Simulation summary

Within MS-PBEl, ordered In0.5Al0.5P (I-42d, #122) (-1.5% biaxial strain in the (001) plane) is found to have a theoretical energy gap of 2.09 eV. Experiment gives In0.5Al0.5P (zincblende random alloy, F-43m) a smallest direct gap of 2.6 eV (film, low-temperature optical absorption).
Within DD-RSH-CAM, YAlN2 (P3m1, #156) (-3% uniaxial strain along [1-100]) is found to have a theoretical energy gap of 3.09 eV.
CsLiCdTe2 (I-4m2) was studied in PBEsol, where its theoretical energy gap equals 1.55 eV.
CuCd2InSe4 (Cm, #8) (+1% biaxial strain in the (010) plane) was studied in r2SCAN, where its theoretical energy gap equals 0.00 eV. As measured, unstrained CuCd2InSe4 (alloy, F-43m) has a band gap of 1.05 eV.
Within HSE06, InPSSe3 (P1, #1) is found to have a theoretical energy gap of 2.71 eV.
Within LDA, CaScS2 (P4/mmm, #123) (on the lattice of CaYS2) is found to have a theoretical energy gap of 0.00 eV.
calcium orthostannate (Ca2SnO4) (Imma, #74) was studied in PBE0, where its theoretical energy gap equals 4.46 eV. As measured, Ca2SnO4 (Pbam) has a band gap of 5.05 eV.
Within HSE06, TiTaIr2 (Pm) (on the lattice of ZrTaIr2) is found to have a theoretical energy gap of 0.00 eV.
Li3MoO3F3 (R3, #146) (-1% biaxial strain in the (0001) plane) was studied in DD-PBE0, where its theoretical energy gap equals 7.30 eV.
MgSn3O4 (I4mm, #107) was studied in HSE06, where its theoretical energy gap equals 1.93 eV.
Na3VS3Se (R3m, #160) was studied in r2SCAN+SOC, where its theoretical energy gap equals 2.06 eV.
Within HISS, Ge4SSeTe2 (R3m) (at 6 GPa) is found to have a theoretical energy gap of 0.34 eV.
Within DD-r2SCANH, CN2OS2 (P212121, #19) is found to have a theoretical energy gap of 4.75 eV.
W2IrCu (Fmmm, #69) was studied in HISS, where its theoretical energy gap equals 0.00 eV.
Ti3Ir2ZnGa2Al (Amm2, #38) was studied in r2SCAN+SOC, where its theoretical energy gap equals 0.00 eV.
Within HSE06, ordered AlP0.5As0.5 (P3m1, #156) (+2.4% biaxial strain in the (0001) plane) is found to have a theoretical energy gap of 2.33 eV.